With TPSS, we obtain for MgCa in Pm-3m a calculated band gap of 0.00 eV.

Calculations on MnBiO3 in Pm-3m with AM05 yield a net magnetic moment μ of 0.74 Bohr magnetons per atom. Experimentally, MnBiO3 (phase not stated) has a saturation moment per atom of 0.72 μB (bulk, low temperature, per perovskite unit cell).

With LDA, we obtain for Si₂GeSn in Pmm2 (ε_biax = +3% in the (001) plane) (remark: without LO-TO splitting) a maximum zone-center phonon frequency (no LO-TO splitting) of 421 cm-1.

Calculations on CuSnSb2 in I-42d (at 4.5 GPa) with BEEF-vdW yield a density of states within about 0.2 eV of the Fermi energy of 0.514 states/eV per atom.

Calculations on Mg₂Ta₂Sc in I4/mmm with optPBE-vdW yield a mean atomic volume of 20.2 Å^3/atom.

With r2SCAN+rVV10, we obtain for SnGe₆Se₃Te₄ in R3m an enthalpy of formation of -0.12 eV atom⁻¹.

With r²SCAN, we obtain for Ba₂CdO₃ in I4/mmm (constrained to the Sr₂CdO₃ lattice) an elastic tensor component C33 of 281.9 GPa, an elastic tensor component C44 of 9.85 GPa and a ν_H of 0.401.

Calculations on NaLiGeTeO₆ in R3 (ε_biax = -2% in the (0001) plane) with r²SCAN yield an average electron effective mass of 0.52 m_0.

With SevenNet-l3i5 (machine-learned potential), we obtain for AlB2-type chromium diboride a mean atomic volume of 7.7 Å^3/atom. Experimentally, it has a volume of 7.82 Å³/atom (diffraction).

Calculations on Hf₃VN in C2/m with r²SCAN yield a mean atomic volume of 17.0 Å^3/atom.

Calculations on LaAg₃Sb₂ in P3̄m1 (applied [11̄00]–[112̄0] shear of +2.25%) with SCAN0 yield a calculated minimum direct band gap of 1.616 eV.

With MEAM (force field), we obtain for Mn₃Co₂Ni₇ in Pmmm a mean atomic volume of 11.3 Å^3/atom.